DFT results

Tl2RuCl2Br4 (space group C2/m) was studied in PBEsol+DMFT, where its largest lasting moment of a d shell in the paramagnet equals 1.704 μB and its largest instantaneous moment of a d shell equals 2.109 μB. The (110) facet of RuNi4Al5 (space group P4/mmm) (film 8.3 angstroms in thickness) was studied in HSE06 hybrid DFT, where its work function equals 4.8 eV. Within HSEsol, oxygen incorporated on the chlorine sublattice (4-fold site) in KCdCl3 (space group Imma) (1/18 substitution) is found to have a calculated widest gap near the Fermi level of 2.849 eV, a calculated gap between filled and empty levels of 2.849 eV, a net spin moment of the cell of 1 μB and a largest spin moment on one atom of 0.916 μB. The (100) facet of ScRhPtIn (space group I-4m2) (film 10.7 angstroms in thickness) was studied in HSE12s, where its calculated band gap equals 0.0 eV. Mn2Fe2Co3Ni9 (space group Pmm2) was studied in HSE06 hybrid DFT, where its formation energy equals -0.2 eV per atom. Ba2VO4 (space group I4/mmm) was studied in SevenNet-l3i5 (machine-learned potential), where its volume equals 16 Å³ per atom. In3AlAs4 (space group Amm2) was studied in PET-OMAD-S (machine-learned potential), where its volume equals 27 Å³ per atom. A sheet of Ta6Mo6S11NSe12 was studied in mBEEF, where its density of states within about 0.4 eV of the Fermi level equals 0.435 states/eV per atom. The (11-20) facet of ScInAl2N4 (space group P3m1) (film 6.6 angstroms in thickness) was studied in DFT (PBEsol), where its electron affinity equals 3.3 eV. Cs2K2NiO4 (space group Cm) was studied in PET-OMat-S (machine-learned potential), where its volume equals 23 Å³ per atom. Ti3Zn2O (space group P4132) was studied in MACE-MPA-0 (machine-learned potential), where its shear modulus (Hill average) equals 78.58 GPa, its Young's modulus (Hill average) equals 199.8 GPa, its elastic constant C11 equals 233.1 GPa, its elastic constant C12 equals 101.8 GPa, its elastic constant C44 equals 88.65 GPa and its Poisson's ratio (Hill average) equals 0.271. Within BEEF-vdW, HfTiTa2Ge2 (space group I4mm) is found to have a density of states within about 0.4 eV of the Fermi level of 0.567 states/eV per atom. Within DFT (PBEsol), fct FePt is found to have a density of states within about 0.4 eV of the Fermi level of 0.782 states/eV per atom, a spin polarisation near the Fermi level of -28.94 % and a largest spin moment on one atom of 2.925 μB. In the lab, it shows an ordered moment of 2.8 μB (for Fe, by neutron diffraction, on a bulk sample). Cd2Sn4Zn2O7N (space group P1) (small pair separation) was studied in r²SCAN+rVV10 (remark: doubtful: the reference from which the result counts may be unsound), where its interaction energy of the pair (negative for attraction) equals 0.238 eV. Within LAK, the (100) facet of NaBGeO4 (space group I-4) (film 9.6 angstroms in thickness) (remark: doubtful: it includes the strain energy of another functional's geometry) is found to have a surface energy of 1.5 J/m². Within HSE12s, the (110) surface of LaOH (space group F-43m) (6.0 Å film) is found to have an electron affinity of 0.9 eV. Within r2SCAN meta-GGA, lithium incorporated on the palladium sublattice in PtPd3Al3Ge (space group R3) (1/12 substitution) is found to have a density of states within about 0.4 eV of the Fermi level of 0.264 states/eV per atom. Within HSE06 hybrid DFT, CdMg2ZnTe4 (space group Pmm2) is found to have a volume of 33 Å³ per atom. In5Al2SiSb6 (space group P1) (small pair separation) was studied in PET-OMat-S (machine-learned potential) (remark: doubtful), where its interaction energy of the pair (negative for attraction) equals 0.315 eV. NbPt9Zn2 (space group P4/mmm) was studied in r2SCAN meta-GGA, where its density of states within about 0.4 eV of the Fermi level equals 0.586 states/eV per atom. Within r²SCAN+rVV10, Y2MnSnO6 (space group R3) is found to have a largest spin moment on one atom of 4.302 μB. Within HSE06 hybrid DFT, CaIrFeGe2 (space group I-4m2) is found to have a density of states within about 0.4 eV of the Fermi level of 0.309 states/eV per atom, a spin polarisation near the Fermi level of 18.16 % and a largest spin moment on one atom of 3.202 μB. Within HISS, Co2NiCu3 (space group P3m1) is found to have a density of states within about 0.4 eV of the Fermi level of 0.268 states/eV per atom, a spin polarisation near the Fermi level of -18.30 % and a largest spin moment on one atom of 2.112 μB. Ir16NiPt (space group C2/m) was studied in MACE-MPA-0 (machine-learned potential), where its formation energy equals 0.0 eV per atom.